{"compound": "SnSi3(11-20) surface", "space_group": "R3m, #160", "system": "hydrogen-terminated film, 8.1 Å thick", "method": "HSEsol", "calculated bandgap [eV]": 1.7}
{"compound": "InAu(110) surface", "space_group": "P4/mmm, #123", "system": "13.0-Å-thick slab", "observed": "bulk InAu (phase not stated): band gap = 0 eV (a metal, no gap)", "method": "revPBE+D3(BJ)", "calculated bandgap [eV]": 0.0}
{"compound": "MoNb(010) surface", "space_group": "Cmmm, #65", "system": "13.8-Å-thick slab", "method": "WC", "calculated bandgap [eV]": 0.0}
{"compound": "Cu4Zr3Pd", "space_group": "Im-3m", "method": "r²SCAN", "calculated bandgap [eV]": 0.0}
{"compound": "cubic BAs", "space_group": "F-43m, #216", "observed": "band gap = 1.82 eV (cubic (zinc blende), single crystal, 300 K, UV-visible absorption)", "method": "PBE", "calculated bandgap [eV]": 1.3}
{"compound": "HgCdBeSe3(11-20) surface", "space_group": "P3m1, #156", "system": "6.1-Å-thick slab", "method": "HSE06", "calculated bandgap [eV]": 2.3}
{"compound": "BiSb3SeTe5", "space_group": "Cm, #8", "method": "HSE06", "remark": "doubtful: the step to a band edge, which was taken from another method's bands, may not hold here", "calculated bandgap [eV]": 0.0}
{"compound": "tetragonal scheelite VBiO4(001) surface", "system": "5.8-Å-thick slab", "method": "SCAN", "calculated bandgap [eV]": 2.9}
{"compound": "rock-salt BaSe(110) surface", "system": "13.9-Å-thick slab", "observed": "bulk BaSe (Fm-3m): band gap = 3.7 eV", "method": "PBEsol", "calculated bandgap [eV]": 1.6}
{"compound": "Sb2SeSTe", "space_group": "P2/m, #10", "method": "r²SCAN+rVV10", "calculated bandgap [eV]": 0.7}
{"compound": "L12 Pd3Fe(111) surface", "space_group": "Pm-3m, #221", "system": "4.5-Å-thick slab", "observed": "bulk Pd3Fe (Pm-3m): band gap = 0 eV (a metal, no gap)", "method": "PBE", "calculated bandgap [eV]": 0.0}
{"compound": "PdCs2I6", "space_group": "I4/mmm, #139", "method": "LDA", "calculated bandgap [eV]": 0.4}
{"compound": "Sn3SSe5", "space_group": "R3, #146", "system": "two-dimensional (2D) nanosheet, 1-layer", "observed": "bulk Sn3SSe5 (alloy, P-3m1): optical gap = 1.41 eV (300 K, piezoreflectance)", "method": "HSE06@PBE", "calculated bandgap [eV]": 1.5}
{"compound": "Ga4InAl3O12", "space_group": "P-3m1, #164", "method": "HSE06@PBE", "calculated bandgap [eV]": 3.7}
{"compound": "In5GaSe4S2", "space_group": "Cm", "method": "GLLB-SC", "calculated bandgap [eV]": 1.3}
{"compound": "MgNaF3", "space_group": "Pnma, #62", "method": "HSE06@PBE", "calculated bandgap [eV]": 9.3}
{"compound": "AlAs", "system": "thin film exposing the (110) face, approximately 14 Å thick, with P on the outermost As sites", "method": "HSE06", "calculated bandgap [eV]": 1.5}
{"compound": "YCBr", "space_group": "C2/m", "system": "sheet, 1 layer", "observed": "bulk YCBr (C2/m): band gap = 0 eV (a metal, no gap)", "method": "LDA", "calculated bandgap [eV]": 0.0}
{"compound": "Li3Sb", "space_group": "Immm", "observed": "Li3Sb (hexagonal, P63/mmc): band gap = 1.0 eV (n-type)", "method": "HSE03", "calculated bandgap [eV]": 1.1}
{"compound": "PtNiCoSi6", "space_group": "Imm2, #44", "method": "PBE", "calculated bandgap [eV]": 0.0}
{"compound": "Ga3AlAsP3", "space_group": "R3m, #160", "method": "GW (G₀W₀@PBE)", "calculated bandgap [eV]": 1.8}
{"compound": "SnLi(110) surface", "space_group": "P2/m, #10", "system": "8.1-Å-thick slab", "observed": "bulk SnLi (P2/m): band gap = 0 eV (metallic, no gap)", "method": "LDA", "calculated bandgap [eV]": 0.0}
{"compound": "MoWS2Se2", "space_group": "Cm, #8", "system": "two-dimensional (2D) nanosheet, 1-layer", "observed": "MoWS2Se2 (alloy, P63/mmc): optical gap = 1.74 eV (nanostructure, UV-Vis absorbance)", "method": "HSE06@PBE", "calculated bandgap [eV]": 2.1}
{"compound": "Cs2Te3", "space_group": "Cmc21, #36", "method": "PBE", "calculated bandgap [eV]": 0.5}
{"compound": "Mo2W", "system": "thin film exposing the (010) face, t_film ≈ 9 Å, surface ∥ parent {110}_cubic", "method": "r²SCAN", "calculated bandgap [eV]": 0.0}
{"compound": "hexagonal CsMgCl3", "space_group": "P63/mmc", "system": "(11-20) surface, 14.9 Å film", "observed": "bulk CsMgCl3 (P63/mmc): band gap = 8.5 eV", "method": "PBE+D4", "calculated bandgap [eV]": 4.7}
{"compound": "Nb3TaC4", "space_group": "Pm-3m, #221", "method": "LAK", "calculated bandgap [eV]": 0.0}
{"compound": "AlGa2Li3SO5", "space_group": "P1, #1", "method": "PBE0@PBE", "calculated bandgap [eV]": 5.2}
{"compound": "CsCl", "system": "thin film exposing the (110) face, approximately 8 Å thick, with Tl on the outermost Cs sites", "method": "PBE0@PBE", "calculated bandgap [eV]": 4.1}
{"compound": "VSe2", "space_group": "P-3m1, #164", "system": "two-dimensional (2D) nanosheet, thickness of 3 layers", "method": "LDA", "remark": "not the ground state", "calculated bandgap [eV]": 0.0}
{"compound": "Sr2PH", "space_group": "P3m1, #156", "method": "HSE06", "calculated bandgap [eV]": 2.2}
{"compound": "Bi2Te2Se", "space_group": "R3m", "system": "sheet, 1 layer", "observed": "Bi2Te2Se (R-3m): band gap = 0.3 eV (n-type)", "method": "HSE06@PBE", "calculated bandgap [eV]": 1.6}